Pb8PtCs6 [R-3] was studied in r²SCAN+rVV10, where its net transport spin polarization along the majority-spin direction equals 0.0 %, its rms Fermi velocity equals 2.69 10⁵ m/s, its minimum plasma energy ħω_p over all directions equals 0.55 eV, its resistivity–mean free path product equals 50.2 10⁻¹⁶ Ω m², its ρλ figure of merit along the optimum axis equals 18.4 10⁻¹⁶ Ω m² and its highest ρλ among the transport axes equals 370.5 10⁻¹⁶ Ω m².
TlSeH [P21/m] was studied in r²SCAN, averaged at 300 K, where its mean hole effective mass mh* equals 0.41 m₀.
Within r2SCAN, PtBaPH [P213] is found to have a net magnetic moment μ of 0.00 μ_B/atom.
Within HSE06 with spin-orbit coupling where it matters, averaged at 300 K, SrZn2N2 [P-3m1] is found to have a direction-averaged hole mass from HSE06 of 0.75 m₀.
Within r2SCAN, AlZnPd2 [Fm-3m] is found to have an E_f of -0.75 eV atom⁻¹.
Rh2Ru2ScY [Imm2] was studied in r2SCAN, where its ωln equals 14.9 meV, its r2SCAN London penetration depth λL in the clean limit equals 57 nm, its coherence length ξ of the defect-free superconductor calculated with the r2SCAN functional equals 150 nm, its Fermi-surface variation of the superconducting energy gap Δ calculated with r2SCAN equals 58 % and its r2SCAN product λ⟨ω²⟩ of EPC constant and mean square phonon frequency equals 172 meV².
Within HSE06, Pt2Ba2S [R-3m] is found to have a volume of 28.5 Å3/atom.
Within LDA, Sc2AsI2 [P-3m1] is found to have a net magnetic moment μ of 0.00 μ_B/atom.
Within HSE06, GeS [R3m] is found to have a calculated Eg (direct) of 2.96 eV. Experimentally, GeS (Pnma) has a smallest direct gap of 1.6 eV (single crystal, room-temperature absorption).
RuTc3Sc2 [P63/mmc] was studied in r2SCAN, where its density equals 8.09 g/cc, its energy relative to competing phases equals -6 meV per atom, its cohesive energy Ec equals 5.89 eV atom⁻¹ and its N(EF) equals 1.02 per eV per atom.
Within r2SCAN, HfZnF6 [R-3] is found to have a volume of 14.5 Å3/atom.
Within r2SCAN, Zr3Re4Os5 [P3m1] is found to have a volume of 16.5 Å3/atom.
Within r2SCAN, Rh4YLi [R-3m] (remark: the magnetic order is undecided) is found to have a largest atomic magnetic moment of 0.10 μB, a saturation magnetization of 0.01 T, a spin polarization ratio at the Fermi energy (absolute value) of 21 % and a FM stabilisation energy against the most favourable competing order of 1 meV per magnetic atom.
InHS2 [Pmn21] was studied in r2SCAN, where its volume equals 18.4 Å3/atom.
Within r²SCAN+rVV10, TaSnCuS5 [P21/m] is found to have a volume of 20.9 Å3/atom.
KVWO6 [P41] was studied in r2SCAN, where its low-frequency dielectric constant equals 44.9.
BeScSi2 [I4/mmm] was studied in r²SCAN with the coupling to phonons, where its electronic specific heat coefficient γ calculated with r2SCAN equals 3.45 mJ/(mol K²).
ReO2F2 [P4/mmm] was studied in r²SCAN+rVV10, where its density equals 4.69 g/cc, its energy relative to competing phases equals 66 meV per atom, its cohesive energy Ec equals 5.11 eV atom⁻¹ and its N(EF) equals 0.19 per eV per atom.
CsIO2F2 [Pca21] was studied in r²SCAN+rVV10 (remark: without LO-TO splitting), where its top zone-centre optical mode equals 849 1/cm.
Within r2SCAN, PtSr2K2 [P-3m1] is found to have an E_f of -0.39 eV atom⁻¹.
CaGeI4 [Pmma] was studied in HSE06, where its calculated Eg (direct) equals 1.60 eV.
fluorite ThO2 was studied in an independent-particle absorption spectrum (r²SCAN, shifted to HSE06's gap), where its α(589 nm) equals 0.00 per μm, its birefringence Δn at 589 nm equals 0.000 and its calculated energy of the absorption threshold above the fundamental gap equals 0.23 eV.
Within DD-r²SCANH with spin-orbit coupling, Au2SO4 [C222] is found to have a calculated bandgap of 2.52 eV.
Within r²SCAN, for one domain at 0 K, Li2HF [P3m1] is found to have a magnitude of the longitudinal piezoelectric coefficient d33 along c of 39.3 pC/N.
Si3Cl4F4 [P1] was studied in G0W0 with the Bethe-Salpeter equation (from r²SCAN), where its calculated G0W0+BSE optical gap equals 3.01 eV, its lowest direct exciton energy (G0W0+BSE) equals 3.05 eV and its calculated exciton binding energy Eb accounted for in the optical band gap equals 1.24 eV.
Sr2BH4I3 [R3m] was studied in r2SCAN, where its density equals 3.65 g/cc and its cohesive energy Ec equals 3.37 eV atom⁻¹.
Li6PCl3 [P3m1] was studied in r2SCAN, where its net magnetic moment μ equals 0.00 μ_B/atom.
Within r2SCAN, Ti3Sb [Pm-3n] is found to have a largest atomic magnetic moment of 0.59 μB, a saturation magnetization of 0.42 T, a spin polarization ratio at the Fermi energy (absolute value) of 3 % and a FM stabilisation energy against the most favourable competing order of 15 meV per magnetic atom.
Zn2Ba [P6/mmm] was studied in PBEsol, where its ωln equals 6.6 meV, its defect-free London length λL equals 53 nm, its ξ_clean equals 386 nm, its superconducting gap anisotropy on the Fermi surface equals 36 % and its λ × mean-squared phonon energy equals 52 meV².
Within r2SCAN, Ga3InHg [I4mm] is found to have a volume of 21.6 Å3/atom.
Within r2SCAN, RuCePN [P4/nmm] is found to have a net magnetic moment μ of 0.00 μ_B/atom.
Cu3TlS2 [C2/m] was studied in r2SCAN, where its optical dielectric constant calculated with r2SCAN equals 11.52.